r²SCAN+D3(BJ) predicts that theta-CuAl2 (I4/mcm) (+2.4% equibiaxial strain in (100), other strain components zero) has a density of states within about 0.2 eV of the Fermi level of 0.327 states/eV per atom, an energy relative to the unstrained cell of 13.21 meV/atom and a mean in-plane stress, positive in tension of 5.892 GPa. GAM gives ordered SnS0.5Se0.5 (P-4m2) (remark: doubtful: it relaxed to a cell whose proportions differ from the given one's by over 8%) a formation energy of -0.06 eV/atom. DD-r²SCANH predicts that HgZn2S3 (P1) has a calculated smallest direct gap of 2.148 eV. EAM (force field) predicts that FeCoPtNi (P2/m) (+1% biaxial strain in the (100) plane) has a volume of 11.7 Å³/atom. DFT (PBEsol) predicts that Nb2Co2SiGe (P-4m2) (+2.4% uniaxial strain along [001]) (remark: doubtful) has a mean electron effective mass of 0.20 m_e. hybrid DFT (HSE06) predicts that Zn6Au2AgTa3 (Cmmm) (remark: without LO-TO splitting) has a highest zone-center phonon frequency of 191 cm-1. LC-ωPBE predicts that Bi2TaAsO8 (P2/c) has a calculated smallest direct gap of 9.989 eV. vdW-DF2 gives ε-triiron nitride (ferromagnetic alignment) a volume of 10.8 Å³/atom. When Fe3N (P6322) is measured, the volume is 10.58 Å³/atom (diffraction).